Calculated properties

[TASK] Te2As2S in R-3m, rhombohedral: electron effective mass = 0.13 electron masses
[DFT (r2SCAN)] K4Na3LiS2Se2 in Fmm2: mean electronic relative permittivity = 3.424, long-wavelength refractive index (mean over directions) = 1.850
[r2SCAN+rVV10] Ca2ZnNiRu in Cm: volume = 19.6 Å³ per atom
[DFT (PBEsol)] BaAu2Cu3 in P6/mmm, hexagonal: resistivity times mean free path, ρλ (in the basal plane) = 17.46 10⁻¹⁶ Ω m², resistivity times mean free path, ρλ (along c) = 8.403 10⁻¹⁶ Ω m², Poisson's ratio (Hill average) = 0.343, longitudinal speed of sound in a polycrystal = 3.590 km/s, transverse speed of sound in a polycrystal = 1.754 km/s, elastic Debye temperature = 221.9 K
[optB88-vdW] In3AlN2Sb2 in Pm, monoclinic: density of states within about 0.4 eV of the Fermi level = 0.272 states/eV per atom
[DFT (PBEsol)] BaCaAs12 in Pm, monoclinic: elastic Debye temperature = 131.7 K
[hybrid DFT (HSE06)] ilmenite-type LiNbO3 in R-3, +1% biaxial strain in the (0001) plane, other dimensions held: calculated smallest direct gap = 5.477 eV; vs lab value: unstrained LiNbO3 (R3c): smallest direct gap 4.12 eV (optical absorption)
[PET-MAD-S 1.6+D3(BJ) (machine-learned potential)] aluminium nitride in P42/mnm, tetragonal, (110)-plane biaxial strain: -1%: volume = 10.6 Å³ per atom; vs lab value: unstrained AlN (P63mc): volume 10.43 Å³/atom (diffraction)
[hybrid DFT (HSE06)] Lu5In in P4/mmm, tetragonal: lowest optical phonon at the zone centre (negative if imaginary) = 41.11 cm⁻¹
[DFT (r2SCAN)] ScAlGa in I4/mmm, tetragonal: resistivity from phonons at 300 K (in the basal plane) = 17.75 μΩ cm, resistivity from phonons at 300 K (along c) = 20.30 μΩ cm, electron-phonon coupling constant λ = 0.301, electrons' mean free path at 300 K = 8.360 nm
[revPBE0] ScYS3 in R3c: calculated smallest direct gap = 3.941 eV
[DFT (PBEsol)] Sr2AsBr in R-3m, rhombohedral, (0001)-plane biaxial strain: +1.2%: static dielectric constant = 13.5
[hybrid DFT (HSE06)] Ba2Zn4Bi3P in C222, orthorhombic, (001)-plane biaxial strain: +1.5%: calculated band gap = 0.00 eV
[DFT (LDA)] Sc4AgZn in P4/mmm, tetragonal: density of states within about 0.2 eV of the Fermi level = 1.691 states/eV per atom
[hybrid DFT (HSE06)] In2GaAlP4 in I-4, tetragonal: calculated smallest direct gap = 2.309 eV
[DFT (r2SCAN)] CsPdH3 in P63/mmc, hexagonal (remark: without LO-TO splitting): highest zone-center phonon = 1442 cm⁻¹